SevenNet-0 (machine-learned potential) run on K3F2Br (space group Immm), +1.5% uniaxial strain along [100] (remark: without LO-TO splitting) finished: top zone-centre optical mode = 213 cm⁻¹
PET-MAD-S 1.6 (machine-learned potential) run on In7N2P4As (space group R3m, no. 160), -2.25% strain along the [11-20] axis, no transverse cell relaxation (remark: without LO-TO splitting) finished: top zone-centre optical mode = 539 cm⁻¹
DFT (r2SCAN) run on wurtzite ZnS, strained +2.25% in shear between [0001] and [1-100] (remark: without LO-TO splitting) finished: top zone-centre optical mode = 339 cm⁻¹; vs experiment: unstrained ZnS (F-43m): highest zone-centre phonon 277 cm⁻¹ (Raman scattering at room temperature)
SevenNet-0+D3(BJ) (machine-learned potential) run on Hf2GeS4Se2 (space group Cm), -1.5% uniaxial strain along [010], other dimensions held (remark: without LO-TO splitting) finished: top zone-centre optical mode = 316 cm⁻¹
MACE-MPA-0 (machine-learned potential) run on TiNiCuAl (space group F-43m, no. 216), (001) in-plane biaxial strain of +1%, no out-of-plane cell relaxation (remark: without LO-TO splitting) finished: top zone-centre optical mode = 274 cm⁻¹
GFN1-xTB (tight binding) run on 3R-MoS2 (space group R3m) (remark: doubtful: it relaxed to a cell whose proportions differ from the given one's by over 8%; without LO-TO splitting) finished: top zone-centre optical mode = 403 cm⁻¹; vs experiment: MoS2 (P63/mmc): highest zone-centre phonon 470 cm⁻¹ (300 K, infrared reflectivity)
HISS run on Ti2Cr (space group Cmcm, no. 63), [010] axis strained uniaxially by +2.4% (remark: without LO-TO splitting) finished: top zone-centre optical mode = 324 cm⁻¹
vdW-DF2 run on HfS2 (space group R-3m), at 1.5 GPa (remark: without LO-TO splitting) finished: top zone-centre optical mode = 322 cm⁻¹; vs experiment: HfS2 (P-3m1) at ambient pressure: highest zone-centre phonon 338 cm⁻¹ (Raman at room temperature)
DFT (PBEsol) run on In2Si2O7 (space group C2/m, no. 12), [010] axis strained uniaxially by -2.4% (remark: without LO-TO splitting) finished: top zone-centre optical mode = 1115 cm⁻¹; vs experiment: unstrained In2Si2O7 (C2/m): highest zone-centre phonon 1175 cm⁻¹ (infrared spectroscopy)
DFT (r2SCAN) run on SrY2F8 (space group C2/m), -1.5% uniaxial strain along [001] (remark: without LO-TO splitting) finished: top zone-centre optical mode = 457 cm⁻¹
DFT (PBEsol) run on LiYPdSi (space group F-43m, no. 216) (remark: without LO-TO splitting) finished: top zone-centre optical mode = 360 cm⁻¹
vdW-DF3-opt2 run on SrSb (space group Immm, no. 71) (remark: without LO-TO splitting) finished: top zone-centre optical mode = 162 cm⁻¹
DFT (r2SCAN) run on CsInBr2 (space group C2/c) (remark: without LO-TO splitting) finished: top zone-centre optical mode = 113 cm⁻¹
DFT (LDA) run on CaAg2GeS4 (space group I222, no. 23) (remark: without LO-TO splitting) finished: top zone-centre optical mode = 389 cm⁻¹
DFT (PBEsol) run on Na2InYIBr5 (space group P1, no. 1), in the Na2InSbIBr5 lattice (remark: without LO-TO splitting) finished: top zone-centre optical mode = 184 cm⁻¹
GFN1-xTB (tight binding) run on zinc-blende SiGe (space group F-43m), +3.6% shear strain between [001] and [110] (remark: without LO-TO splitting) finished: top zone-centre optical mode = 341 cm⁻¹; vs experiment: Si0.5Ge0.5 (diamond-type random alloy, Fd-3m): highest zone-centre phonon 490 cm⁻¹ (film, 300 K, Raman scattering)
DFT (PBEsol) run on stannite Cu2CdSiTe4 (space group I-42m), -3% uniaxial strain along [100], other dimensions held (remark: without LO-TO splitting) finished: top zone-centre optical mode = 364 cm⁻¹
DFT (PBEsol) run on BaRh2O6 (space group P-31m, no. 162), in the CaRh2O6 lattice (remark: without LO-TO splitting) finished: top zone-centre optical mode = 705 cm⁻¹
PET-MAD-S 1.6 (machine-learned potential) run on PtCuAl2 (space group Cmme, no. 67) (remark: without LO-TO splitting) finished: top zone-centre optical mode = 406 cm⁻¹
DFT (r2SCAN) run on Sr5ZnO6 (space group C2/m) (remark: without LO-TO splitting) finished: top zone-centre optical mode = 458 cm⁻¹
PBEsol+D3 run on PH2F3 (space group Cmcm, no. 63), under 2 GPa (remark: without LO-TO splitting) finished: top zone-centre optical mode = 2579 cm⁻¹
hybrid DFT (HSE06) run on Ta4RuCo (space group I422, no. 97) (remark: without LO-TO splitting) finished: top zone-centre optical mode = 304 cm⁻¹
DFT (PBEsol) run on Fr2MnI2Cl4 (space group I4/mmm, no. 139), (001) biaxial strain, ε = +0.5% (remark: without LO-TO splitting) finished: top zone-centre optical mode = 339 cm⁻¹
DFT (r2SCAN) run on AgSnGaF6 (space group P3), -1.5% biaxial strain in the (0001) plane (remark: without LO-TO splitting) finished: top zone-centre optical mode = 536 cm⁻¹